Simulation summary

Compound & Space group & System & experiment & Functional & Remark & Result \\
\hline
SiP & I4mm & - & SiP (Cmc21): volume 20.64 Å³/atom (293 K, diffraction) & DFT-r2SCAN & - & atomic volume 16.0 A^3/atom \\
PdLaP & No. 194 & - & - & DFT-PBEsol & - & softest optical mode frequency at q = 0 (negative if unstable) 58.90 cm⁻¹ \\
CdScLaZn & No. 216 & - & - & HSE03 & - & bulk modulus K 57 GPa \\
CaSiO2S & P4mm & - & - & LAK & - & ΔE_f -2.41 eV/atom \\
B5N2P2As & No. 119 & at 5 GPa & - & DFT-r2SCAN & without LO-TO splitting & highest-frequency Γ mode without LO–TO splitting 960 cm⁻¹ \\
GaRhS & No. 31 & +2% uniaxial strain along [010] & - & AM05 & - & atomic volume 16.0 A^3/atom \\
SnCdPb2Te4 & No. 160 & - & - & PET-OMat-S (machine-learned potential) & without LO-TO splitting & highest-frequency Γ mode without LO–TO splitting 128 cm⁻¹ \\
zinc hexafluorotitanate (ZnTiF6) & No. 225 & - & - & HISS & - & atomic volume 14.6 A^3/atom \\
NaCs3S & No. 221 & - & - & mBJ & - & average electron effective mass 0.36 mₑ \\
In5Sr & No. 191 & +1.12% shear strain between [11-20] and [0001] & - & DFT-PBEsol & - & softest optical mode frequency at q = 0 (negative if unstable) 34.36 cm⁻¹ \\
InZnCsBr5Cl & No. 1 & - & - & DFT-PBEsol & - & average electronic part of the relative permittivity 3.277; direction-averaged n(0) 1.810 \\
MoCoPt2 & Cmcm & - & - & PBEsol+SOC & - & density of states N(E) averaged over approximately E_F ± 0.4 eV 1.103 states/eV per atom; largest local magnetic moment (spin contribution) 0.954 Bohr magnetons; magnitude of the largest atomic orbital magnetic moment 0.051 Bohr magnetons \\
Cs2Na2HgAs2 & R-3m & - & - & mBEEF & - & ΔE_f -0.48 eV/atom \\
AgY2NaSe4 & No. 10 & -3% uniaxial strain along [010] & - & DFT-r2SCAN & - & softest optical mode frequency at q = 0 (negative if unstable) 18.16 cm⁻¹ \\
Cu2Pd & No. 12 & +1.2% uniaxial strain along [100] & - & MEAM (force field) & - & softest optical mode frequency at q = 0 (negative if unstable) 110.0 cm⁻¹ \\
Fr3OBr & No. 194 & - & - & r2SCAN+D3(BJ)-ATM & - & average electronic part of the relative permittivity 3.362; direction-averaged n(0) 1.834 \\